Calculated properties

DFT (r2SCAN) predicts that rhombohedral Eu₂PH (space group R3̄m) has a max. atomic moment of 6.74 μB, a μ0M of 1.77 T, a magnitude of the spin polarisation of the Fermi-level density of states of 100 % and a lowest energy among non-FM spin configurations, referenced to FM of 27 meV per magnetic atom.

r2SCAN+rVV10 gives hexagonal sodium thallium telluride (NaTlTe₂) (space group P6₃/mmc) a G of 7 GPa and a Young modulus of 18.8 GPa.

DFT (r2SCAN) predicts that Ba2GaTaO6 (space group R-3m) has an average volume per atom of 14 Å³ per atom.

r2SCAN+U gives monoclinic MnFeO₂(OH)₂ (space group Cc) a maximal altermagnetic spin-splitting energy of 0.25 eV, a mean altermagnetic spin-splitting energy ⟨ΔE⟩ of 0.066 eV and an energy of the lowest non-altermagnetic order relative to the lowest altermagnetic order of 2.7 meV per magnetic atom.

G0W0@r2SCAN gives monoclinic ordered Hg₀.₈Cd₀.₂O (space group C2) (start: r²SCAN) a minimum direct G0W0 band gap (r2SCAN starting point) of 2.28 eV and an energy difference between the lowest direct and fundamental quasiparticle gaps (G₀W₀, r²SCAN starting point) of 0.03 eV.

DFT (r2SCAN) predicts that orthorhombic lanthanum ruthenium carbide (LaRuC₂) (space group Cmcm) has a formation energy from the elements of -0.3 eV/atom.

r2SCAN+rVV10 predicts that tetragonal potassium cobalt oxide (K₂CoO₂) (space group I4/mmm) has a formation energy from the elements of -1.4 eV/atom.

Experiment gives LiV2O4 (Fd-3m) a volume of 10.00 Å³/atom (295 K, diffraction). r2SCAN+U predicts that orthorhombic lithium vanadium oxide (LiV₂O₄) (space group P2₁2₁2) has an average volume per atom of 9 Å³ per atom.

r2SCAN+rVV10 gives NaSbO2(OH)2 (space group P21/c) a net spin moment of 0.0 μB per atom.

DFT (PBE) gives hexagonal tantalum nickel boride (TaNiB) (space group P6̄2m) an average volume per atom of 11 Å³ per atom.

r2SCAN+U gives trigonal zinc iron scandium oxide (Zn₄FeScO₇) (space group P3m1) a formation energy from the elements of -2.1 eV/atom.

r2SCAN+D4 gives O4N3H9S2 (space group P1) (no spin) an average volume per atom of 10 Å³ per atom.

r2SCAN+U+rVV10 gives CuNiBr3Cl (space group Pc) a formation energy from the elements of -0.6 eV/atom.

r2SCAN+rVV10 gives tetragonal silver copper vanadium selenide (AgCuV₂Se₄) (space group I4̄) a formation energy from the elements of -0.5 eV/atom.

DFT (r2SCAN) predicts that Os5Ir7 (space group R-3) (no spin) has a formation energy from the elements of 0.0 eV/atom.

DFT (r2SCAN) gives hexagonal Y-Pt-Sn compound YPtSn (space group P6̄2m) a formation energy from the elements of -1.2 eV/atom.